First-principles data

We ran DFT (PBEsol) on Ga2Si2Se7 (#12) (remark: without LO-TO splitting) and found that its highest zone-center phonon is 388 cm⁻¹.
When Pb3SeTe2 (#15) is calculated with DFT (r2SCAN), the formation energy is -0.55 eV per atom.
When potassium hydrogen fluoride (#166) is calculated with DFT (PBEsol), the density is 1.918 g/cm³, the mean distance to the nearest neighbour is 1.520 Å, the lattice constant a is 4.035 Å, the lattice constant c is 14.38 Å and the mean distance from the K site to its 6 nearest neighbours is 2.645 Å. In the lab, KHF2 (α, I4/mcm) shows a density of 2.37 g/cm³ (relative density).
We ran evGW0@r2SCAN on RbYIn2Br6 (R3) (on the lattice of RbYIn2Cl6) and found that its calculated smallest direct gap is 5.112 eV.
When Ba2MnMoO6 (#225) (at 10 GPa) is calculated with DFT (r2SCAN) (remark: doubtful), the magnetic moment is 0.19 μB per atom.
We ran PBEsol+SOC on Ba2UZnO6 (#225) (+4.5% biaxial strain in the (001) plane) and found that its calculated band gap is 1.44 eV.
When FePd3Ni12 (P4/mmm) is calculated with MACE-MPA-0 (machine-learned potential), the shear modulus (Hill average) is 89.38 GPa, the Young's modulus (Hill average) is 232.9 GPa, the elastic constant C11 is 270.7 GPa, the elastic constant C12 is 158.8 GPa, the elastic constant C13 is 160.4 GPa and the elastic constant C33 is 270.8 GPa.
When Sc2SiS (R-3m) is calculated with DFT (PBEsol), the formation energy is -1.34 eV per atom.
When Gd2AgZn (P4/mmm) is calculated with DFT (PBEsol), the lattice constant a is 3.586 Å, the lattice constant c is 7.079 Å, the density is 8.899 g/cm³, the mean distance to the nearest neighbour is 3.077 Å, the shortest distance from Zn to its first shell of neighbours is 3.061 Å and the longest distance from Zn to its first shell of neighbours is 3.061 Å.
When Pb2ScBiO6 (#148) is calculated with WC, the electron effective mass is 0.53 electron masses.
When scandium orthoniobate (#115) (on the lattice of YNbO4) is calculated with GW (G0W0 from HSE06), the calculated smallest direct gap is 3.522 eV. Experiment gives unstrained ScNbO4 (monoclinic wolframite-type, P2/c) a band gap of 4.8 eV (powder, UV-vis diffuse reflectance).
We ran DFT (r2SCAN) on Li2MgZrSeS3 (#6) and found that its shear modulus (Hill average) is 35.20 GPa, its Young's modulus (Hill average) is 86.90 GPa, its Poisson's ratio (Hill average) is 0.234, its longitudinal speed of sound in a polycrystal is 5.471 km/s and its transverse speed of sound in a polycrystal is 3.223 km/s.
When Sr2HfFeO6 (#225) is calculated with DFT (r2SCAN), the magnetic moment is 0.20 μB per atom.
When HfMnC (#189) is calculated with OFR2, the density of states within about 0.2 eV of the Fermi level is 0.447 states/eV per atom.
We ran rVV10 on C14H14N4O6 (#2) (at 1.5 GPa) and found that its volume is 8.3 Å³ per atom. Experiment gives C14H14N4O6 (P-1) at ambient pressure a volume of 9.09 Å³/atom (100 K, diffraction).
We ran MGGAC on Cr3WB4 (#7) (-1.2% biaxial strain in the (001) plane) and found that its density of states within about 0.4 eV of the Fermi level is 0.521 states/eV per atom.